formula & symmetry & experiment & theory & orientationally averaged effective hole mass (harmonic average) [m_0] \\
\hline
cubic CsPbBr3 & Pm-3m & CsPbBr3 (Pnma): hole mass = 0.24 m_e (single crystal, angle-resolved photoelectron spectroscopy) & SCAN & 0.164 \\